DFT results

Calculations on Fe3GeTe2 (P63/mmc) with r²SCAN+rVV10 yield a largest atomic moment of 2.77 μB, a magnetisation of 0.69 T, a size of the spin polarisation at Fermi level of 36 % and a lead of parallel spins over the best other order of 6 meV per magnetic atom. As measured, it has an ordered moment of 1.625 μB (for Fe, saturation moment per Fe at 0 K) and a saturation moment per atom of 0.7391 μB (2 K, vibrating-sample magnetometry).